In3P2Sb (100) surface (No. 119), slab thickness = 4.3 Å by DFT (PBE) -> EA 3.70 eV
AlF3 (Pm-3m), neutral F vacancy, 32-atom cell by PBE+D3(BJ) -> net magnetic moment of the simulation cell (spin only) 1 Bohr magnetons, maximum local spin moment 0.076 Bohr magnetons
Nb4AlC3 (P63/mmc) by DFT (PBEsol) -> density of states within about 0.4 eV of the Fermi energy 0.301 states/eV per atom
rock-salt BaSe (Fm-3m) by DFT (PBEsol) -> V/N 35.4 Å^3/atom; vs experiment: volume = 35.94 Å³/atom (diffraction)
GeBi2Te4 (No. 160), 2D sheet, number of layers: 2 by DFT-LDA -> energy of cleavage 0.43 J/m^2
PbSnSTe (11-20) surface (No. 160), slab thickness = 4.4 Å by PET-OMAD-S (machine-learned potential) -> surface energy γ 0.23 J/m^2
cubic SrTiO3 (Pm-3m), V substituting for Ti, 1 in 8 by LDA+U -> net magnetic moment of the simulation cell (spin only) 1 Bohr magnetons, maximum local spin moment 0.888 Bohr magnetons
TaW3 (No. 166) by PET-OMAD-S (machine-learned potential) -> E_form -0.05 eV/atom
TlAg2I3 (No. 63), substitutional Cl on the I site (2-fold site), substituted fraction x = 1/12 by DFT (PBEsol) -> energy of substitution -0.18 eV
In3GaTe2Se2 (Cm) by PBE+D3(BJ) -> V/N 31.0 Å^3/atom
HfTiC2 (10-10) surface (No. 166), slab thickness = 4.6 Å by DFT (PBEsol) -> density of states within about 0.2 eV of the Fermi energy 0.794 states/eV per atom
YAlO3 (R-3c), (11-20) surface, 10.5 Å film by DFT (PBEsol) -> ionisation energy 6.59 eV